Computed values

SrCu2O2 (space group I41/amd) / HSE06 / electron effective mass: 0.36 m_e
Li$_2$Au$_2$Ni (space group Pmmn), 2:2 superlattice / PBEsol (remark: doubtful) / largest spin moment on one atom: 0.247 μB
cubic boron phosphide / HSE06 / lattice constant a: 4.519 Å / density: 3.008 g/cm³ / mean distance to the nearest neighbour: 1.957 Å / mean distance from P to its 4 nearest neighbours: 1.957 Å [measured: a = 4.537 Å (zinc blende), density 2.97 g/cm³ (sphalerite, theoretical (X-ray) density)]
LaRhPdSbAs (space group P4/nmm) / PBEsol / volume: 20.1 Å³/atom
Ti$_2$PSe$_2$, freestanding sheet, parallel bilayer, Se-on-P stacking / LDA / work function: 5.58 eV
Po$_3$Bi$_2$, freestanding sheet, 2L, θ = 180°, Po atop Po / HSE06+D3 / theoretical band gap: 0.50 eV
Zr$_4$SiGe (space group P4/nbm), 1:1 superlattice / SCAN / density of states within about 0.4 eV of the Fermi level: 0.513 states/eV per atom
Sr$_4$GeSi$_3$ (space group Pmm2) / PET-MAD-S 1.6 (machine-learned potential) / shear modulus (Hill average): 33.29 GPa / Young's modulus (Hill average): 79.59 GPa / highest zone-centre vibration of the computed cell: 316.0 cm⁻¹ / Poisson's ratio (Hill average): 0.195 / longitudinal speed of sound in a polycrystal: 4.836 km/s / transverse speed of sound in a polycrystal: 2.976 km/s
Ir$_2$Rh$_4$Al$_3$Ga$_3$ (space group Pmmm), 2:2 superlattice / HSE12s / density of states within about 0.4 eV of the Fermi level: 0.256 states/eV per atom
Ta$_2$NbMo$_3$ (space group C2/m) / v2-sregTM / theoretical band gap: 0.00 eV
TiNbW2C3 (space group Cm), 1 + 1 superlattice / PET-MAD-S 1.6 (machine-learned potential) / volume: 11.5 Å³/atom
Pd$_2$B (space group I4/mcm) / RPA@r2SCAN / formation energy: -0.08 eV/atom
Nb$_4$Se$_3$S$_3$ (space group P$\bar{1}$), 2:2 superlattice / PET-MAD-S 1.6 (machine-learned potential) / shear modulus (Hill average): 42.14 GPa / Young's modulus (Hill average): 108.1 GPa / Poisson's ratio (Hill average): 0.283 / longitudinal speed of sound in a polycrystal: 4.833 km/s / transverse speed of sound in a polycrystal: 2.660 km/s / elastic Debye temperature: 327.1 K
B2 NdHg / HISS (remark: doubtful: the run may have ended in a false, metastable or unconverged electronic or spin state) / magnetic moment: 2.08 μB/atom
Zn$_2$SeS (space group P$\bar{4}$m2), 4:4 superlattice / PBEsol / electron effective mass: 0.13 m_e
Fe3CuBi2Sb2Te4 (space group P1), 2 + 2 superlattice / PBEsol (remark: not the ground state) / formation energy: 0.27 eV/atom
RhSn$_2$ (space group Cmce) / PBEsol / volume: 20.2 Å³/atom [measured: RhSn2 (I4/mcm): volume 19.37 Å³/atom (diffraction)]
RuAl2 (space group Pnma) / HSE06 / theoretical band gap: 0.00 eV [measured: RuAl2 (Fddd): band gap 0.3 eV (polycrystal, 95% dense, Arrhenius fit of resistivity above 500 K)]
Zr$_8$NiPtAlGa (space group P4), 2:2 superlattice / HSE06 / theoretical band gap: 0.00 eV
Hf$_4$Mo (space group C2/m) / r2SCAN / density of states within about 0.4 eV of the Fermi level: 0.945 states/eV per atom
CdZn$_2$BiSb (space group P$\bar{3}$m1), 2:2 superlattice / r2SCAN / density of states within about 0.4 eV of the Fermi level: 0.285 states/eV per atom
MoWN2 (space group P-6m2), 1 + 1 superlattice / SevenNet-l3i5 (machine-learned potential) / volume: 10.4 Å³/atom
CoRhPt4 (space group Cmme), 2 + 2 superlattice / PBEsol+DMFT / largest lasting moment of a d shell in the paramagnet: 1.629 μB / largest instantaneous moment of a d shell: 1.951 μB
PtGeO (space group Pca2$_1$) / HSE06 / formation energy: -0.88 eV/atom